Simulation summary

With GGA-PBEsol, we obtain for rhombohedral ScInO3 (R3c) (ε_biax = +0.75% in the (10-10) plane) an average electron effective mass of 0.39 m_e. With WC, we obtain for 3C-germanium carbide an average electron effective mass of 0.32 m_e. Calculations on InGa2BN4 (Cm) (at 20 GPa) with LAK yield an average electron effective mass of 0.29 m_e. With GGA-PBEsol, we obtain for BaPbZr2O6 (Amm2) (at 12 GPa) an average electron effective mass of 0.58 m_e. Calculations on trigonal In3AlGa2P6 (P31m) (ε_biax = +2% in the (0001) plane) with GGA-PBEsol yield an average electron effective mass of 0.14 m_e. Calculations on rhombohedral ordered Si0.5Ge0.5 (R3m) (ε_biax = -0.5% in the (11-20) plane) with GGA-PBEsol (remark: doubtful) yield an average electron effective mass of 0.28 m_e. Calculations on tetragonal STO (uniaxial strain ε = +1.5% along [001]) with GGA-PBEsol yield an average electron effective mass of 0.62 m_e. Experimentally, unstrained SrTiO3 (I4/mcm) has an electron mass of 1.5 m_e (single crystal, quantum oscillations). Calculations on monoclinic ordered Sn0.5Si0.5O2 (P2) with LDA yield an average electron effective mass of 0.52 m_e.